DFT results

SrCa5O6 (C2/m) / HSE12+SOC / calculated band gap: 5.68 eV
Ca$_{3}$SnPb$_{2}$Te$_{6}$ (No. 12) / PBEsol / calculated band gap: 0.63 eV
ordered Mg$_{0.8}$Zn$_{0.2}$O (No. 87), +1.5% equibiaxial strain in (100), other strain components zero / HSE06 / calculated band gap: 4.98 eV
Zr$_{3}$Pt$_{3}$GeSi$_{2}$ (No. 44) / HSE06 / calculated band gap: 1.71 eV
NaGeO$_{6}$I (No. 149) / LDA / calculated band gap: 1.63 eV
YTiF$_{6}$ (No. 225) / r2SCAN+rVV10 (remark: doubtful: the run may have ended in a false, metastable or unconverged electronic or spin state) / calculated band gap: 0.00 eV
antifluorite Na$_{2}$Se (No. 225) / PBEsol / calculated band gap: 2.00 eV
ordered Ga$_{0.5}$Al$_{0.5}$O (No. 166), -2.4% strain applied along the [1$\bar{1}$00] axis / HSE06 (remark: doubtful) / calculated band gap: 0.83 eV
cubic perovskite CsMgCl3 (Pm-3m), at 1 GPa / HSE06 / calculated band gap: 5.62 eV [measured: CsMgCl3 (P63/mmc) at ambient pressure: band gap = 8.5 eV]
Mg$_{2}$Lu$_{2}$Zr (No. 139) / HSE06 / calculated band gap: 0.00 eV
Tl2TeSeO6F2 (Pm) / PBE0 / calculated band gap: 3.34 eV
HfTiNbSe6 (R3) / HSE06+D3(BJ) / calculated band gap: 0.00 eV